Computed values

1. tetragonal MoAg2Cu (space group #139), fixed MoRh2Cu cell: DFT (LDA) density of states within about 0.2 eV of the Fermi level 0.851 states/eV per atom, mean Fermi velocity 2.520 10⁵ m/s
2. anatase (TiO2), +1.5% strain along the [100] axis, no transverse cell relaxation: DFT-PBEsol (remark: without LO-TO splitting) top optical phonon 606 cm-1; vs experiment: unstrained TiO2 (anatase, I41/amd): highest zone-centre phonon 639 cm⁻¹ (powder, Raman)